According to PET-OMat-S (machine-learned potential), NiCoSe$_3$ [Cmc2$_1$] has a bulk modulus of 84 GPa.
At the HSE06+D3(BJ) level, C$_5$H$_7$N$_{11}$O$_6$ [P$\bar{1}$] (under 0.5 GPa pressure) shows a calculated band gap of 3.02 eV.
According to MVS, Fe$_3$Co$_2$Ni$_5$ [P3m1] has a density of states within about 0.2 eV of the Fermi level of 0.981 states/eV per atom, a spin polarisation near the Fermi level of -74.74 % and a largest spin moment on one atom of 2.727 μB.
According to HSE06 hybrid DFT, Zr$_2$Ni$_{12}$Si$_7$ [P$\bar{3}$] (biaxial ε$_∥$ = -1.2%, (11$\bar{2}$0) plane) has a volume of 12.0 Å³/atom.
According to PBEsol+D3(BJ), Cu$_3$As [Pm$\bar{3}$m] has a volume of 22.2 Å³/atom. As measured, Cu3As (P-3c1) has a volume of 13.48 Å³/atom (diffraction).
According to rVV10, C$_{11}$H$_{17}$NO$_3$ [P1] (under 2 GPa pressure) has a calculated smallest direct gap of 4.200 eV.
At the r2SCAN+D3(BJ) level, SbNSe [P2$_1$/c] (biaxial ε$_∥$ = +1%, (001) plane) shows a mean electron mass of 0.73 m_e.
At the HSE06 hybrid DFT level, BaSnO$_3$ [R$\bar{3}$] (under 20 GPa pressure) shows a change in volume of -14.96 %.
According to DFT (PBEsol), Ti$_2$ZnN [R$\bar{3}$m] (+0.8% strain applied along the [1$\bar{1}$00] axis) has a density of states within about 0.2 eV of the Fermi level of 0.687 states/eV per atom, a mean Fermi velocity of 2.809 10⁵ m/s, an energy relative to the unstrained cell of 0.508 meV/atom and a uniaxial stress, positive in tension of 1.730 GPa.
At the DFT (PBEsol) level, MgCd4STe4 [I-4m2] (remark: doubtful) shows a static permittivity of 10.9.
According to MACE-MPA-0 (machine-learned potential), MnPb$_4$ [Fmmm] (remark: not the ground state) has an energy of formation of 0.24 eV/atom.
At the HSE06 hybrid DFT level, Fe$_2$Ir$_4$Pt$_3$ [C2/m] (remark: not the ground state; doubtful: it includes the strain energy of another functional's geometry) shows an energy of formation of -0.13 eV/atom.